According to optB88-vdW, BaV₂O₈Se [#62] has a formation energy per atom of -2.36 eV per atom.

At the G0W0 from PBE level, marcasite-type RuAs2 [Pnnm] (on the r2SCAN structure) shows a calculated bandgap energy of 0.78 eV. In the lab, it shows an optical gap of 0.8 eV (powder, 295 K, approximate, diffuse reflectance).

According to G0W0 from PBE, CsGeB₃O₇ [#33] (r2SCAN-optimized structure) has a calculated bandgap energy of 8.00 eV. In experiments on CsGeB3O7 (Pna21), the band gap is 5.76 eV.

According to DFT (PBE), lithium yttrium tetrafluoride [#88] has a maximum Gamma-point phonon wavenumber with the LO-TO correction of 550 1/cm.

According to DFT (PBEsol), AlB2-type uranium diboride has a spin moment per U atom of 0.00 Bohr magnetons.

At the DFT (PBEsol) level, delafossite AgInO2 [R-3m] shows a cell length a of 3.283 Å and a c-axis lattice parameter of 18.815 Å. In experiments on it, a = 3.276, c = 18.875 Å (3-layer polytype, powder X-ray diffraction).

According to r2SCAN+rVV10, L21 GaMnRu₂ has a cell length a of 5.940 Å. When GaMnRu2 (Fm-3m) is measured, a = 5.992 Å (L21, 298 K).

At the DFT (PBEsol) level, Ru₄PrP₁₂ [#204] shows a cell volume per atom of 15.2 Å3/atom.

At the DFT (PBE) level, chalcopyrite zinc germanium diarsenide [#122] shows a cell volume per atom of 23.5 Å3/atom. Experimentally, it has a volume of 22.40 Å³/atom (diffraction).

According to MS2, elemental thallium [#194] has a cell length a of 3.459 Å and a c-axis lattice parameter of 5.499 Å. When Tl (P63/mmc) is measured, a = 3.46, c = 5.52 Å (hcp, 298 K).

According to RPBE, alpha-iron tetraphosphide [#14] has a formation energy per atom of -0.33 eV per atom.

According to r2SCANh, BaNd2ZnO5 [I4/mcm] (remark: 4f levels left out) has a calculated direct band gap of 4.56 eV.

According to r2SCANh, Bi₂I₄O₁₃ [#19] (r2SCAN-optimized structure) has a calculated bandgap energy of 4.35 eV.

At the G0W0 and the Bethe-Salpeter equation, for the lowest exciton, which may be dark or indirect level, rock-salt rubidium bromide (based on the r²SCAN-rVV10 crystal structure) shows a calculated optical (excitonic) gap of 6.53 eV. As measured, RbBr (Fm-3m) has a band gap of 7.4 eV (rocksalt).

At the DFT (PBEsol) level, LaCsP₄O₁₂ [#4] shows a cell volume per atom of 16.4 Å3/atom. Experiment gives it a volume of 16.23 Å³/atom (293 K, diffraction).

At the r2SCAN0 level, BiPdGd [#216] shows a spin moment per Gd atom of 7.09 Bohr magnetons.